Crystal & Symmetry & Case & Method & Remark & Result & experiment \\
\hline
tetragonal SrTiO$_{3}$ & I4/mcm, tetragonal & uniaxial strain ∥ [100]: +1% & r²SCAN & without LO-TO splitting & ω$_{max}$(Γ) 831 cm^-1 & unstrained SrTiO3 (cubic perovskite, Pm-3m): highest zone-centre phonon = 546 cm⁻¹ (earlier experimental reports) \\
SrHgAsH & P3m1, trigonal & - & MACE-MPA-0+D3(BJ) (machine-learned potential) & without LO-TO splitting & ω$_{max}$(Γ) 1152 cm^-1 & - \\
B3 MgTe & - & uniaxially strained by +2% along [001], zero transverse strain & r²SCAN & - & average nearest-neighbor distance 2.818 angstrom; distance from magnesium to the closest atom in its first coordination shell 2.818 angstrom; maximum distance from Mg to its first-shell neighbors 2.818 angstrom & - \\
intermetallic VPd & Pmma, orthorhombic & uniaxially strained by +1.5% along [100], zero transverse strain & PBEsol+DMFT & - & largest local d moment surviving at long times in the paramagnet 0.872 μB; largest instantaneous d-shell magnetic moment 2.148 μB; mass enhancement factor 1.804 & - \\